DFT (r2SCAN) run on BaSrSc2F10 in #5 finished: volume per atom = 18.1 Å³/atom
vdW-DF3-opt2 run on SrTiH4 in #166 finished: volume per atom = 10.5 Å³/atom
MACE-MPA-0 (machine-learned potential) run on Cu4Hg2SnGeO8 in #38 finished: volume per atom = 13.8 Å³/atom
DFT (PBEsol) run on SrCu2Se4 in #88, +3.6% biaxial strain in the (001) plane finished: volume per atom = 24.8 Å³/atom
r2SCAN+D3(BJ) run on W4Se5Te3 in P3m1 finished: volume per atom = 22.3 Å³/atom
DFT (r2SCAN) run on RuZn7 in #225, -1% uniaxial strain along [001] finished: volume per atom = 13.7 Å³/atom
vdW-DF-C09 run on IrCu3 in #12 finished: volume per atom = 12.2 Å³/atom
DFT (PBEsol) run on BaCu2O2 in #141, +3% biaxial strain in the (110) plane finished: volume per atom = 16.4 Å³/atom; vs expt.: unstrained BaCu2O2 (I41/amd): volume = 16.48 Å³/atom (diffraction)
MACE-MPA-0 (machine-learned potential) run on Sn5Se3Te2 in #166 finished: volume per atom = 29.6 Å³/atom
DFT (r2SCAN) run on Ca2MnSe3 in #63, spins ferromagnetic finished: volume per atom = 25.8 Å³/atom
DFT (r2SCAN) run on SrAu3Al2 in #191 finished: volume per atom = 20.4 Å³/atom
PET-MAD-S 1.6+D3(BJ) (machine-learned potential) run on W2MoSe6 in #187, +0.75% biaxial strain in the (0001) plane finished: volume per atom = 21.5 Å³/atom
hybrid DFT (HSE06) run on LiNbRuSi in F-43m finished: volume per atom = 13.4 Å³/atom
rVV10 run on HfWSeTe3 in #6 finished: volume per atom = 27.2 Å³/atom
hybrid DFT (HSE06) run on RhNiCu3Al5 in #99 finished: volume per atom = 12.9 Å³/atom
DFT (r2SCAN) run on Cu2ZnPbS4 in #40 finished: volume per atom = 20.7 Å³/atom
WC run on In3GaTe2S2 in #22, at 3 GPa (remark: doubtful: the k-mesh, or the interpolation on it, may be too coarse) finished: volume per atom = 24.9 Å³/atom
DFT-LDA run on xenon difluoride in #139, at 8 GPa finished: volume per atom = 15.3 Å³/atom
DFT (PBEsol) run on GeSn6C in #160 finished: volume per atom = 29.0 Å³/atom
hybrid DFT (HSE06) run on chalcopyrite CdSnP2 in I-42d, +2% biaxial strain in the (100) plane finished: volume per atom = 25.9 Å³/atom
PET-OMat-S (machine-learned potential) run on InAl4As4Sb in #119, at 2 GPa finished: volume per atom = 25.1 Å³/atom
DFT (PBEsol) run on LiNi4Sb2 in #166 finished: volume per atom = 15.3 Å³/atom
DFT (PBEsol) run on CuAu-type silver indium sulfide finished: volume per atom = 23.8 Å³/atom; vs expt.: AgInS2 (R-3m): volume = 19.76 Å³/atom (diffraction)
DFT (r2SCAN) run on Ba3Sc2Bi4 in #12, -0.75% biaxial strain in the (100) plane finished: volume per atom = 39.4 Å³/atom
DFT (r2SCAN) run on Ca2Ir2Al7Cd in P2/m finished: volume per atom = 19.4 Å³/atom
DFT (r2SCAN) run on CsKCa2Sb2 in #99 finished: volume per atom = 41.8 Å³/atom
PET-OMAD-S (machine-learned potential) run on niobium monotelluride in #194 finished: volume per atom = 21.0 Å³/atom
DFT (PBEsol) run on Cr4Al3 in #139, -0.8% biaxial strain in the (001) plane finished: volume per atom = 12.4 Å³/atom
DFT (PBEsol) run on UPtSn in P-62m, +0.5% uniaxial strain along [1-100] finished: volume per atom = 21.3 Å³/atom; vs expt.: unstrained UPtSn (F-43m): volume = 24.14 Å³/atom (diffraction)
DFT (r2SCAN) run on Hf6NiGa2 in #189, -1% uniaxial strain along [0001] finished: volume per atom = 19.0 Å³/atom
hybrid DFT (HSE06) run on Ga6P2AsSb3 in #156, +1% biaxial strain in the (0001) plane finished: volume per atom = 25.2 Å³/atom
hybrid DFT (HSE06) run on CdGa4As4Se in #8 finished: volume per atom = 23.9 Å³/atom